formula  symmetry  case  functional  V/N [Å³/atom]  experimental value
zirconium nickel tin (ZrNiSn)  P$\bar{6}$2m  -  SevenNet-0 (machine-learned potential)  18  ZrNiSn (F-43m): volume = 18.91 Å³/atom (diffraction)
indium bismuthide (InBi)  Fm$\bar{3}$m  -  DFT-PBEsol  30  InBi (P4/nmm): volume = 29.88 Å³/atom (diffraction)
Nb3MoS7Se  P3m1  -  DFT (LDA)  18  -
CuAu-type In$_{0.5}$Ga$_{0.5}$As  -  -  DFT-PBEsol  25  -
purple plague (AuAl$_{2}$)  -  -  DFT-PBEsol  18  volume = 18.00 Å³/atom (diffraction)
In$_{2}$Al$_{3}$Sb$_{2}$As$_{3}$  R3m  -  DFT-PBEsol  27  -
ordered Cs$_{0.5}$K$_{0.5}$  Pm$\bar{3}$m  -  PET-OMat-S (machine-learned potential)  92  -
InGeSbTe$_{4}$  I$\bar{4}$m2  -  PET-MAD-S 1.6 (machine-learned potential)  31  -
NiSbSe4  P2/m  -  DFT-PBE  23  -
GeO2  P63/mmc  -  DFT-PBEsol  21  GeO2 (P42/mnm): volume = 9.23 Å³/atom (diffraction)
Mo$_{4}$BCP$_{2}$  P$\bar{3}$m1  -  DFT-PBE  13  -
Si2GeN4  P1  +0.5% uniaxial strain along [010]  DFT-r2SCAN  11  -
CuNb  Cmcm  -  DFT-PBEsol  15  -
LaCo2As2  I4/mmm  -  SevenNet-l3i5 (machine-learned potential)  17  volume = 17.21 Å³/atom (298 K, diffraction)
indium antimonide (InSb)  Immm  -  DFT (LDA)  26  InSb (F-43m): volume = 33.98 Å³/atom (diffraction)
MgC6  P6/mmm  -  DFT-PBE  18  -